Simulation summary

| compound | symmetry | case | functional | volume [A^3/atom] | expt. |
|---|---|---|---|---|---|
| ordered AlP0.5As0.5 | P-4m2 | P = 4 GPa | PBEsol | 21 | - |
| CaTa2O6 | P-31m | - | PET-OMAD-S (machine-learned potential) | 13 | CaTa2O6 (Pnma): volume = 12.41 Å³/atom (diffraction) |